DFT results

formula; space group; functional; result; measured
Zr3InF15; R-3c; r2SCAN meta-GGA; "effective mass of holes in the a–b plane 18 m_0; effective mass of holes in the c direction 28 m_0"; -
C10H8FNO4; P-1; r2SCAN+rVV10; "mh* at 8° from [01−1] 2.8 m_0; mh* at 5° from [1−1−1] 5.7 m_0; valence-band hole effective mass at an angle of 15° to a 19 m_0"; -
Rb2TlVI6; R-3; r2SCAN+U+rVV10; "effective mass of holes in the a–b plane 3.5 m_0; effective mass of holes in the c direction 3.0 m_0"; -
IrK2Cl4F2; I4/mmm; r2SCAN meta-GGA; "effective mass of holes in the a–b plane 5.4 m_0; effective mass of holes in the c direction 3.0 m_0"; -
Ba2LaInTe5; Cmc21; r2SCAN+rVV10; "hole effective mass along the b axis 0.39 m_0; a-axis hole mass mh,a 1.9 m_0; effective mass of holes in the c direction 2.9 m_0"; -
Mo3Ca2O8; P6_3mc; r2SCAN+U; effective mass of holes in the a–b plane 9.6 m_0; -
Ag3Ce2LiS6; C2/m; r2SCAN meta-GGA; "effective mass of holes in the c direction 0.41 m_0; hole effective mass along the b axis 1.5 m_0; hole effective mass along a* 30 m_0"; -
Cr2K2SiSe6; C2/m; r2SCAN+rVV10; "a-axis hole mass mh,a 0.59 m_0; hole effective mass along the b axis 0.70 m_0; mh* (⊥ ab plane) 31 m_0"; -
Hf2ON2; P1; r2SCAN meta-GGA; "mh* at 6° from [110] 1.9 m_0; mh* at 17° from [101] 3.1 m_0; mh* at 16° from [011] 3.7 m_0"; -
orthorhombic germanium monosulfide; -; r2SCAN+rVV10; "a-axis hole mass mh,a 0.63 m_0; effective mass of holes in the c direction 1.4 m_0; hole effective mass along the b axis 1.8 m_0"; hole mass = 1.59 m_e (orthorhombic layered, along b, 77 K, ARPES), hole mass = 2.44 m_e (orthorhombic layered, along c, 77 K, ARPES)
ScYSe3; Cmcm; r2SCAN meta-GGA; "effective mass of holes in the c direction 0.28 m_0; hole effective mass along the b axis 0.95 m_0; a-axis hole mass mh,a 1.0 m_0"; -
AuNaBr4; P2_1/c; r2SCAN+rVV10; "hole effective mass at 4 degrees from the direction perpendicular to the bc plane 1.9 m_0; hole effective mass along the b axis 2.1 m_0; hole effective mass at 4° from the c axis 5.8 m_0"; -